DFT results

Rh2Ga2Sn [P-3m1] / PBEsol (remark: doubtful) / elastic tensor component C33: 267.4 GPa
monoclinic HgAu2SiS3Se [Cm] / HSE06 (remark: doubtful: it relaxed to a cell whose proportions differ from the given one's by over 8%) / volume: 25 Å³ per atom
tetragonal zinc ferrite [I41/amd] / r2SCAN / maximum site-projected spin moment: 4.065 μ_B / median optical transition energy: 4.547 eV; vs measured: ZnFe2O4 (Fd-3m): ordered moment = 3 μB (single crystal, for Fe, 6 K, single-crystal neutron diffraction)
orthorhombic PdPt2Ta [Pmmn], -0.8% biaxial strain in the (001) plane / MS-B86bl / density of states N(E) averaged over approximately EF ± 0.2 eV: 0.425 states/eV per atom
monoclinic Zn3BeSSe3 [Cm] / r2SCAN / calculated lowest direct bandgap: 2.415 eV
C14H4I6N4 [P-1] / PBEsol+D3 / volume: 18 Å³ per atom
orthorhombic BeSe2 [Pnnm], at 6 GPa / r2SCAN-L / calculated lowest direct bandgap: 0.585 eV
cubic Al7Co [Fm-3m] / TASK / density of states N(E) averaged over approximately EF ± 0.2 eV: 0.416 states/eV per atom
trigonal W2SnS8 [P-3m1] / r2SCAN+D3(BJ) / volume: 26 Å³ per atom
HfPtS3Te [P3m1], +3% uniaxial strain along [0001] / r2SCAN+rVV10 / median optical transition energy: 3.117 eV / strain energy per atom: 1.501 meV/atom / σ (uniaxial, tension positive): 0.739 GPa
EuTaSe4 [C2/c] / PBEsol (remark: doubtful: the average over energy may be far from the value at the Fermi level itself, and can even change the other way) / density of states N(E) averaged over approximately EF ± 0.4 eV: 1.368 states/eV per atom
triclinic Rb2TeSeS4 [P1] / mTASK / calculated bandgap: 2.1 eV
monoclinic C4H2N2O4 [P21/c], at 4.5 GPa / sX-LDA / calculated lowest direct bandgap: 3.624 eV
trigonal Sn5Si10C [P3m1] / vdW-DF2 / density of states N(E) averaged over approximately EF ± 0.4 eV: 0.158 states/eV per atom
orthorhombic B4NAsSb2 [Amm2] / r2SCAN / volume: 14 Å³ per atom
monoclinic Sc5SiSe4S [C2/m], -3% biaxial strain in the (001) plane, other dimensions held / v2-sregTM / density of states N(E) averaged over approximately EF ± 0.4 eV: 0.224 states/eV per atom
trigonal Pt5SSe4Te5 [P3m1] / LDA / density of states N(E) averaged over approximately EF ± 0.4 eV: 0.376 states/eV per atom
triclinic C50H48N6O2 [P-1] / SCC-DFTB+LJ (tight binding) (remark: doubtful) / electron band mass: 6.24 m_0
CsFeSb [P4/nmm], at 8 GPa / PBEsol+DMFT / max. long-lived d moment (PM state): 1.074 μ_B / highest instantaneous on-site magnetic moment of the d electrons: 2.044 μ_B / effective mass enhancement: 2.442
hexagonal Zr4AgC2Bi [P-6m2] / MACE-MPA-0 (machine-learned potential) / volume: 18 Å³ per atom
monoclinic C25H23NSe [C2] / PBEsol+D3 (remark: doubtful) / electron band mass: 2.81 m_0
tetragonal K2CAs2 [I4/mmm] / HSE06 / calculated lowest direct bandgap: 2.134 eV / median optical transition energy: 3.285 eV
rhombohedral PbSrSSe [R3m] / LDA / harmonic mean of the directional hole effective masses: 0.311 m_0 / shear modulus (VRH average): 32.11 GPa / VRH Young's modulus: 81.19 GPa / elastic tensor component C11: 96.86 GPa / elastic tensor component C12: 29.65 GPa
hexagonal Co7Cr [P-6m2] / MACE-MPA-0 (machine-learned potential) / shear modulus (VRH average): 101.3 GPa / VRH Young's modulus: 260.2 GPa / elastic tensor component C11: 347.1 GPa / elastic tensor component C12: 146.2 GPa / elastic tensor component C13: 104.2 GPa / elastic tensor component C33: 404.5 GPa
hexagonal krypton [P63/mmc], -1% uniaxial strain along [1-100] / ωB97X / calculated bandgap: 12.9 eV; vs measured: unstrained Kr (solid, Fm-3m): band gap = 11.62 eV (4.2 K, exciton absorption series limit)
orthorhombic ordered ScAs0.5Sb0.5 [Imma] / r2SCAN / relative energy vs. R-3m ordering: 24.71 meV/atom
tetragonal SnHfBa3O7 [I4mm] / r2SCAN / ρ_calc: 7.280 g/cc / average nearest-neighbor distance ⟨dNN⟩: 2.238 angstrom / unit-cell parameter a: 4.161 angstrom / lattice parameter c: 21.64 angstrom / average first-shell bond length around the Ba site: 2.895 angstrom
triclinic Ge10H16O5 [P1], at 2 GPa / DD-r2SCANH / calculated lowest direct bandgap: 5.076 eV
MoMnFeAl [F-43m] / vdW-DF-C09 / volume: 12 Å³ per atom
MnPbSb2O8 [Cmmm] / optB88-vdW (remark: doubtful: it includes the strain energy of another functional's geometry) / ΔHf: -1.4 eV atom⁻¹
CaMg2Hf9N3 [P-3m1] / LDA (remark: doubtful: it includes the strain energy of another functional's geometry) / ΔHf: -0.8 eV atom⁻¹
trigonal Sn3Si3C4Ge2 [P3m1], at 2 GPa / HSE06 / density of states N(E) averaged over approximately EF ± 0.4 eV: 0.113 states/eV per atom